Simulation summary

At the GGA-PBE level, the niobium iron germanide NbFe₆Ge₆ (P6/mmm) shows a volume per atom of 13.7 Å^3/atom. When it is measured, the volume is 13.40 Å³/atom (diffraction).

According to PET-OMat-S (machine-learned potential), Si₂GeO₆ (C2) (+1.6% biaxial strain in the (001) plane) has a volume per atom of 14.0 Å^3/atom.

At the PBE+D3(BJ)-ATM level, AgGaSSe (P3m1) shows a volume per atom of 23.7 Å^3/atom.

According to rSCAN, B₂NAs (P-4m2) (+1% biaxial strain in the (110) plane) has a volume per atom of 9.7 Å^3/atom.

According to GGA-PBEsol, Ta3VC4 (P21/m) has a volume per atom of 10.5 Å^3/atom.

At the MACE-MPA-0 (machine-learned potential) level, the potassium bismuth zirconium selenide KBiZr₂Se₆ (P4/mmm) shows a volume per atom of 28.7 Å^3/atom.

According to GGA-PBE, ordered Sr₀.₅Ca₀.₅TiO₃ (Cmmm) (-2% biaxial strain in the (001) plane) has a volume per atom of 11.6 Å^3/atom.

At the PET-MAD-S 1.6 (machine-learned potential) level, Y₄N₃F₃ (C2) shows a volume per atom of 15.9 Å^3/atom.

According to PET-MAD-S 1.6+D3(BJ) (machine-learned potential), the tin zirconium oxide SnZrO₃ (R3m) (+0.5% biaxial strain in the (0001) plane) has a volume per atom of 14.6 Å^3/atom.

According to GGA-PBE, MgZn4S5 (R3m) has a volume per atom of 20.7 Å^3/atom.

According to GGA-PBE, Ta2WN3 (P-6) (-0.75% uniaxial strain along [0001]) has a volume per atom of 11.3 Å^3/atom.

According to PET-OMat-S (machine-learned potential), AgAu4Pd (P-6m2) has a volume per atom of 17.8 Å^3/atom.